HfSiS [P4/nmm] was studied in r²SCAN, where its average volume per atom equals 17 Å³/atom. Measurements on HfSiS (P4/nmm) find a volume of 16.52 Å³/atom (diffraction).
Within r²SCAN, MgBi4O9 [No. 13] is found to have an averaged LO-phonon energy E_LO of 49 meV.
Mg(NH3)2Br2 [Pnma] was studied in r²SCAN+rVV10, where its max. phonon frequency equals 3521 cm⁻¹.
Heusler Co2FeGe [Fm-3m] was studied in r²SCAN, where its μ_Co equals 1.54 Bohr magnetons and its μ_Fe equals 3.12 Bohr magnetons. Experimentally, Co2FeGe (Fm-3m) has an ordered moment of 2.56 μB (for Fe, 5 K, powder neutron diffraction).